Calculated properties

formula  space group  case  theory  volume [Å³ per atom]  measured
Zn4Mg2Se3Te3  P3m1  -  PBE  28.4  -
MoWSi4  P4/mmm  uniaxially strained by +2% along [110]  PBE  13.9  -
GeZrO4  P-4m2  -  MACE-MPA-0 (machine-learned potential)  11.0  GeZrO4 (I41/a): volume = 10.41 Å³/atom (diffraction)
ZnSnSb2  I-42d  -  MACE-MPA-0 (machine-learned potential)  32.2  -